Simulation summary

Q: What does r2SCAN meta-GGA give for tetragonal Hf2CoPb (P4/nmm)?
A: The ρ is 12.29 g/cm^3, the cohesive energy E_c is 5.20 eV per atom and the DOS(E_F) is 0.522 per eV per atom.

Q: What does r2SCANh give for AgMg31Ti7NbN32 (P1)?
A: The net magnetization is 0.00 μ_B/atom.

Q: What does r2SCAN meta-GGA give for cubic Sm3Au3Sb4 (I-43d)?
A: The G-modulus is 43 GPa and the Young's modulus E is 111 GPa.

Task: estimate the r2SCAN meta-GGA result for an orthorhombic FeNi7N(001) slab (Pmma) (remark: on (001), O next to Ni, H to N).
Answer: r2SCAN energy of H2O fragments coadsorbed on neighboring sites 0.29 eV

Q: What does r2SCAN+U+rVV10 give for an orthorhombic La10Cu7O22(010) slab (Cmmm)?
A: The IP is 6.26 eV.

Task: estimate the r2SCAN meta-GGA result for a monoclinic GaAs3O9(011) slab (P2_1/c).
Answer: IP 8.66 eV

Task: estimate the r2SCAN+U result for monoclinic CuCo11O11F (C2/m).
Answer: largest local moment 2.59 μB, saturation magnetic polarisation J_s 0.00 T and energy by which FM order is favored over the best competing order -47 meV per magnetic atom

Task: estimate the r2SCAN meta-GGA result for Sr2Ca7(O2)(OH)16 (C2/m).
Answer: volume per atom 11.5 A^3/atom

Task: estimate the SCAN result for Ba4Sb2O (Pcca).
Answer: volume per atom 38.6 A^3/atom
Measurements on Ba4Sb2O (I4/mmm) find a volume of 33.55 Å³/atom (diffraction).

Q: What does HSE06 hybrid DFT give for SrReO4 (Cmcm)?
A: The ρ is 6.82 g/cm^3 and the energy relative to competing phases is 72 meV per atom.

Task: estimate the r2SCAN meta-GGA result for pyrochlore Sm2Ge2O7.
Answer: ΔH_f -2.77 eV per atom

Q: What does r2SCAN+rVV10 give for tetragonal AcOI (P4/nmm)?
A: The volume per atom is 27.8 A^3/atom.

Task: estimate the r2SCAN meta-GGA result for triclinic Hf2Ta4Rh7Sb7 (P1).
Answer: ΔH_f -0.71 eV per atom

Q: What does r2SCAN meta-GGA give for a monoclinic BeAs2O6(201) slab (C2)?
A: The surface formation energy is 0.69 J/m^2.

Task: estimate the HSE06 hybrid DFT result for LiAlSiO4 (Pc).
Answer: theoretical energy gap 7.08 eV

Task: estimate the r2SCAN meta-GGA result for triclinic Ba7Sr16Fe16SnN32 (P1).
Answer: net magnetization 0.00 μ_B/atom

Task: estimate the r2SCAN meta-GGA result for monoclinic Tl3LuIn2Se6 (C2/m).
Answer: volume per atom 27.7 A^3/atom

Task: estimate the r2SCAN+rVV10 result for triclinic CsIn2Te4 (P-1).
Answer: theoretical energy gap 0.86 eV

Q: What does GGA-PBEsol give for the (210) surface of B2 RuAl (Pm-3m)?
A: The work function φ is 4.45 eV.

Q: What does r2SCAN meta-GGA give for the (010) surface of BiOsSe (P21/c)?
A: The IP is 4.64 eV.

Task: estimate the r2SCAN meta-GGA result for a tetragonal Hf4N5(001) slab (I4/m).
Answer: surface formation energy 1.40 J/m^2

Q: What does GGA-PBEsol give for orthorhombic La2Ni2Si (Cmcm)?
A: The ΔH_f is -0.51 eV per atom.

Q: What does r2SCAN, averaged at 300 K, over all directions give for Cu3GaAl8O15 (P1)?
A: The ⟨m_h*⟩ is 4.49 m0.

Task: estimate the r2SCAN meta-GGA result for tetragonal K2NiO2 (I4/mmm).
Answer: theoretical lowest direct bandgap 2.00 eV